cubic In3GaP4 (indium gallium phosphide) (P-43m, No. 215), [110] axis strained uniaxially by -1% | PBE0@PBE | computed electronic band gap: 1.91 eV; vs experiment: In0.75Ga0.25P (P63mc): band gap 1.6 eV (nanostructure, 10 K, photoluminescence assigned to band-to-band emission)
trigonal Hf2SSe3 (P3m1, No. 156) | DFT (LDA) (remark: doubtful: the gap is so narrow that the bands may be crossed or inverted) | computed electronic band gap: 0.06 eV; vs experiment: Hf2SSe3 (alloy, P-3m1): band gap 1.35 eV (300 K, optical absorption edge)
K2Sn2CS (P3m1) | DFT-PBE | computed electronic band gap: 0.00 eV
cubic SrHfO3 (strontium hafnium oxide) (Pm-3m, No. 221), cell parameters taken from SrRuO3 | DFT-r2SCAN | computed electronic band gap: 4.56 eV; vs experiment: unstrained SrHfO3 (cubic perovskite, Pm-3m): band gap 6.1 eV
orthorhombic HfVO4 (hafnium vanadium oxide) (Cmmm, No. 65) | BLYP | computed electronic band gap: 0.00 eV
trigonal Y2ZnSe4 (yttrium zinc selenide) (P3m1, No. 156), under 1.5 GPa | DFT-r2SCAN | computed electronic band gap: 0.58 eV
cubic K3MoI6 (potassium molybdenum iodide) (Fm-3m, No. 225), cell parameters taken from K3MoBr6 | HSE06@PBE | computed electronic band gap: 2.46 eV
trigonal MnNiSe2 (manganese nickel selenide) (P-3m1, No. 164), cell parameters taken from FeNiSe2 | PBE+SOC | computed electronic band gap: 0.00 eV